Compound	Space group	System	Functional	Remark	Result	observed
Hf3CuCo2	P-3m1	-	PBEsol	-	DOS within ~0.4 eV of EF 0.857 states/eV per atom; DOS spin polarization near EF 0.23 %; highest spin magnetic moment among all atomic sites 0.533 Bohr magnetons	-
YCu4Al2	I4/mmm	-	r2SCAN	-	E_f -0.37 eV/atom	-
Fe6ZnSi	R-3m	-	PET-OMat-S (machine-learned potential)	without LO-TO splitting	highest Γ-point phonon frequency 342 cm⁻¹	-
LiNbIrAl	P42/mmc	-	PBEsol	-	DOS within ~0.4 eV of EF 0.356 states/eV per atom; energy relative to the ordered F-43m structure 157.5 meV per atom	-
MnCr6Al6	Immm	-	SCAN	doubtful	DOS spin polarization near EF 2.36 %	-
Ge3SeTe2	Pmmn	uniaxial strain ε = +1.2% along [100]	PET-OMat-S (machine-learned potential)	-	E(ε) − E(0) 0.554 meV per atom; σ_uniaxial (tensile > 0) 0.568 GPa	-
Cr2Ir	C2/m	-	LDA	-	DOS within ~0.2 eV of EF 0.953 states/eV per atom	-
Ni4Cu5Sn3	P3m1	-	r2SCAN	-	average volume per atom 13.3 Å³/atom	-
BaWO4 (barium tungstate)	I41/amd	-	G0W0+BSE	-	binding energy of the lowest Q = 0 exciton 2.013 eV; first bright exciton energy EX 5.407 eV; BSE refractive index at 589 nm 1.765	BaWO4 (I41/a): refractive index 1.84
Na2CdMnCl6	R3	-	PBEsol	-	highest spin magnetic moment among all atomic sites 4.399 Bohr magnetons; E_MAE (easy axis > 0) -0.002 meV per atom; MAE per unit volume (positive for easy-axis anisotropy) -0.012 MJ/m³; local orbital moment on the most magnetic species 0.003 Bohr magnetons	-
PdIn3Bi3	I4mm	-	OFR2	doubtful	DOS within ~0.2 eV of EF 0.473 states/eV per atom	-
Al3NbMo4	P4/mmm	(100)-plane biaxial strain: -0.5%	PBEsol	-	DOS within ~0.2 eV of EF 0.622 states/eV per atom; E(ε) − E(0) 1.140 meV per atom; ⟨σ∥⟩ (tension positive) -2.120 GPa	-
Ge2SnSe2Te2	C2/m	constrained to the Ge2PtSe2Te2 lattice	rev-vdW-DF2	-	DOS within ~0.2 eV of EF 0.357 states/eV per atom	-
Cu4Al2InBS8	C2	(001)-plane biaxial strain: +0.5%	r2SCAN	-	harmonic average of the effective mass of holes over crystal directions 0.932 m_e; E(ε) − E(0) 0.372 meV per atom; ⟨σ∥⟩ (tension positive) 0.815 GPa	-
Fe3Ni5	R-3m	-	PBEsol	-	a 2.468 Å; c-axis lattice parameter 48.57 Å; D_calc 8.966 g/cm3; mean nearest-neighbor separation 2.464 Å; smallest first-neighbour distance of nickel 2.462 Å; longest Ni–neighbour distance in the first coordination sphere 2.487 Å	-
Ta7Cu6	R-3m	(0001)-plane biaxial strain: +1.5%	PBEsol	-	calculated electronic band gap 0.00 eV	-